Simulation summary

r2SCAN+D3(BJ) predicts that rock salt LiCl ((001) in-plane biaxial strain of +1%) has a cell volume per atom of 16 Å^3/atom. Experiment gives unstrained LiCl (Fm-3m) a volume of 17.00 Å³/atom (diffraction). DFT (r2SCAN) predicts that Ca2Pd3Ge [R-3m] has a cell volume per atom of 19 Å^3/atom. MACE-MPA-0 (machine-learned potential) gives Cd1 O3 Sn1 [No. 12] (-2.4% axial strain in the [010] direction) a cell volume per atom of 14 Å^3/atom. MACE-MPA-0 (machine-learned potential) predicts that Ga2 Pd2 Sm1 [No. 139] (-0.8% axial strain in the [100] direction) has a cell volume per atom of 19 Å^3/atom. Experiment gives unstrained Ga2 Pd2 Sm1 (I4/mmm) a volume of 18.52 Å³/atom (298 K, diffraction). CHGNet 0.3.0 (machine-learned potential) predicts that Ag2 Hg1 Sr1 [No. 63] has a cell volume per atom of 25 Å^3/atom. DFT (PBE) predicts that Al8 Cu1 Ni1 W2 [No. 123] has a cell volume per atom of 18 Å^3/atom. DFT (PBE) gives SnSiO4 [Imm2] (at 7.5 GPa) a cell volume per atom of 17 Å^3/atom. SevenNet-0 (machine-learned potential) gives O3 Rb2 Sn2 [No. 166] a cell volume per atom of 25 Å^3/atom. As measured, it has a volume of 23.07 Å³/atom (diffraction). AM05 gives Br2 Cl1 Cs1 Pb1 [No. 123] ((110) in-plane biaxial strain of -2%) a cell volume per atom of 39 Å^3/atom. MACE-MPA-0 (machine-learned potential) predicts that Al1 Bi1 O3 [No. 155] has a cell volume per atom of 12 Å^3/atom. revTPSS predicts that Be1 Ti1 [No. 221] has a cell volume per atom of 12 Å^3/atom. DFT (PBEsol) gives Sc1 Y1 [No. 187] a cell volume per atom of 27 Å^3/atom. PBE+SOC predicts that Ba1 Mo1 O3 [No. 221] (pressure: 20 GPa) has a cell volume per atom of 12 Å^3/atom. PET-OMAD-S (machine-learned potential) gives alpha-PbO2-type TiO2 a cell volume per atom of 10 Å^3/atom. As measured, TiO2 (P42/mnm) has a volume of 10.38 Å³/atom (diffraction). SevenNet-0 (machine-learned potential) gives In2GaAlP4 [P3m1] a cell volume per atom of 23 Å^3/atom. SevenNet-l3i5 (machine-learned potential) predicts that Mn1 S2 [No. 58] has a cell volume per atom of 14 Å^3/atom. Experimentally, Mn1 S2 (Pa-3) has a volume of 18.76 Å³/atom (diffraction). DFT (LDA) gives Al1 O4 Ta1 [No. 65] (pressure: 9 GPa) a cell volume per atom of 10 Å^3/atom. In the lab, Al1 O4 Ta1 (C2/m) at ambient pressure shows a volume of 11.73 Å³/atom (diffraction). PET-OMat-S (machine-learned potential) gives Au2 Cl1 I1 [No. 166] a cell volume per atom of 25 Å^3/atom. MACE-MPA-0+D3(BJ) (machine-learned potential) predicts that In1 Li1 O2 [No. 141] has a cell volume per atom of 11 Å^3/atom. PBE+U gives Cs1 F3 Mg1 [No. 221] a cell volume per atom of 15 Å^3/atom. DFT (PBE) predicts that C3 Ta2 Ti1 [No. 12] (-1.5% axial strain in the [100] direction) has a cell volume per atom of 11 Å^3/atom. vdW-DF-cx predicts that Ir1 Rh1 [No. 123] ((001) in-plane biaxial strain of -0.75%) has a cell volume per atom of 14 Å^3/atom. MACE-MPA-0 (machine-learned potential) gives Ge1 Sc2 Si1 [No. 38] ((001) in-plane biaxial strain of +0.5%) a cell volume per atom of 19 Å^3/atom. PET-OMat-S (machine-learned potential) gives Ge3 Si1 [No. 115] (+2% axial strain in the [001] direction) a cell volume per atom of 23 Å^3/atom. DFT (PBEsol) predicts that Al1 As1 P1 Sb1 [No. 156] has a cell volume per atom of 27 Å^3/atom. DFT (LDA) predicts that MgGeO2 [Amm2] (at 5 GPa) has a cell volume per atom of 11 Å^3/atom. PET-OMat-S (machine-learned potential) gives Ti4GeSi7 [C2] (+2% uniaxial strain along [001]) a cell volume per atom of 15 Å^3/atom. rev-vdW-DF2 predicts that S4 Ta1 W1 [No. 187] ((0001) in-plane biaxial strain of +3%) has a cell volume per atom of 20 Å^3/atom. PET-MAD-S 1.6 (machine-learned potential) predicts that Li3 Pt1 [No. 225] has a cell volume per atom of 14 Å^3/atom. revPBE+D3(BJ) gives Cd1 Hg1 Mg2 Te4 [No. 8] a cell volume per atom of 33 Å^3/atom. PBE+D3(BJ) gives chalcopyrite CuAlTe2 a cell volume per atom of 27 Å^3/atom. SevenNet-l3i5 (machine-learned potential) gives Cd1 Mg2 O4 Zn1 [No. 123] ((001) in-plane biaxial strain of +1.5%) a cell volume per atom of 11 Å^3/atom.